tetragonal ordered Na0.5Li0.5Cl in P4/mmm, biaxially strained by -1.5% in the (001) plane by B3LYP -> calculated minimum direct band gap 7.255 eV
hexagonal strontium beryllium oxide SrBe3O4 in P-62c by GGA-PBEsol -> calculated minimum direct band gap 3.997 eV
tetragonal ordered CdSe0.5S0.5 in P-4m2 by r2SCAN+rVV10 -> calculated minimum direct band gap 1.188 eV
monoclinic Al7P6As in Cm by r2SCAN+D3(BJ)-ATM -> calculated minimum direct band gap 2.131 eV
hexagonal sodium iron nitride NaFeN in P63mc, biaxially strained by -1% in the (10-10) plane by GGA-PBE -> calculated minimum direct band gap 0.652 eV
monoclinic SnGeSi2O8 in Pm, under 7.5 GPa by PBE+D3(BJ) -> calculated minimum direct band gap 2.211 eV
cubic sodium cadmium telluride Na2Cd3Te4 in P-43m, under 0.5 GPa by GGA-PBEsol -> calculated minimum direct band gap 0.942 eV
tetragonal tungsten sulfide WS3 in P4/mbm by GGA-PBEsol -> calculated minimum direct band gap 1.253 eV
rock-salt AlN by HSEsol -> calculated minimum direct band gap 7.093 eV [experiment: AlN (F-43m): smallest direct gap = 5.93 eV (film, spectroscopic ellipsometry)]
layered hexagonal ScN by AM05 -> calculated minimum direct band gap 1.054 eV [experiment: ScN (rock-salt, Fm-3m): smallest direct gap = 2.1 eV]
HfSiO4 in P-3m1, on the lattice of GeSiO4 by GGA-PBE -> calculated minimum direct band gap 3.743 eV
monoclinic ordered Ga0.25Al0.75N in Cm by B3LYP -> calculated minimum direct band gap 5.385 eV [experiment: Ga0.25Al0.75N (alloy, wurtzite, P63mc): band gap = 5.25 eV (film, 300 K, deep-UV photoluminescence)]